Calculated properties

Task: estimate the DFT-r2SCAN result for Pt$_3$AuAl$_8$ in No. 221.
Answer: density 7.936 g/cm3, mean NN distance 2.559 Å, unit-cell edge length a 5.933 Å, mean interatomic distance between gold and its 8 nearest neighbouring atoms 2.617 Å and mean interatomic distance between platinum and its 8 nearest neighbouring atoms 2.553 Å

Task: estimate the DFT-r2SCAN result for Ti$_2$Ge in No. 139.
Answer: electronic DOS in a window of about ±0.2 eV centered on the Fermi energy 0.602 states/eV per atom, mean Fermi velocity ⟨v$_F$⟩ 2.336 10⁵ m/s, Drude ħω_p (rms average over x, y and z) 2.528 eV, intraband plasma energy for polarisation parallel to the basal plane 2.161 eV, c-axis unscreened plasma energy 3.137 eV and direction-averaged ρλ 23.57 10⁻¹⁶ Ω m²

Q: What does PET-OMat-S+D3(BJ) (machine-learned potential) give for AlBNP in Pmc21 (-1.5% biaxial strain in the (100) plane)?
A: The average lattice thermal conductivity at 300 K is 70.74 W/(m·K) and the average lattice thermal conductivity of the isotopically pure crystal at 300 K is 71.53 W/(m·K).

Q: What does HSE06+D3(BJ) give for AsBi$_3$P$_2$ in No. 8 (remark: doubtful: the cell and its end members may not have kept one structure)?
A: The ΔE$_{mix}$ vs. Cm AsP$_5$ and Cm AsBi$_5$ is 56.61 meV/atom.

Task: estimate the DFT-PBEsol result for Na$_2$SrSnBr$_6$ in No. 146.
Answer: lowest zone-center optical phonon frequency (negative if imaginary) 41.59 cm⁻¹

Q: What does DFT-r2SCAN give for SrHfO$_3$ in No. 148 ((0001) biaxial strain, ε$_∥$ = +2%, ε$_⊥$ = 0)?
A: The mean NN distance is 2.159 Å, the shortest center-to-vertex distance in the O coordination polyhedron is 2.075 Å and the largest O–ligand distance in the first coordination shell is 2.177 Å.

Task: estimate the DFT-PBEsol result for Ga3AlP2As2 in P3m1 (+2.4% uniaxial strain along [1-100], other dimensions held).
Answer: lowest zone-center optical phonon frequency (negative if imaginary) 49.47 cm⁻¹

Task: estimate the DFT-HSE06 result for Hf$_3$TaN in No. 221.
Answer: formation energy per atom -0.7 eV/atom

Task: estimate the DFT-r2SCAN result for Cs2O8IBr in I-4m2.
Answer: average electron effective mass 0.82 m₀

Q: What does PET-MAD-S 1.6 (machine-learned potential) give for Ga$_2$Se$_2$Te in No. 109 (-3% biaxial strain parallel to (110))?
A: The cell volume per atom is 28 Å^3/atom.
As measured, unstrained Ga2Se2Te (I41md) has a volume of 28.26 Å³/atom (diffraction).

Task: estimate the DFT-PBEsol result for ScAgSe$_2$ in No. 164.
Answer: lowest zone-center optical phonon frequency (negative if imaginary) 63.37 cm⁻¹, average lattice thermal conductivity at 300 K 1.231 W/(m·K), κ$_{ph}$(300 K) perpendicular to the c axis 1.354 W/(m·K), phonon thermal conductivity along the c-axis at 300 K 0.984 W/(m·K) and average lattice thermal conductivity of the isotopically pure crystal at 300 K 1.233 W/(m·K)

Task: estimate the DFT-PBEsol result for SnNbGe$_2$ in No. 26.
Answer: formation energy per atom -0.1 eV/atom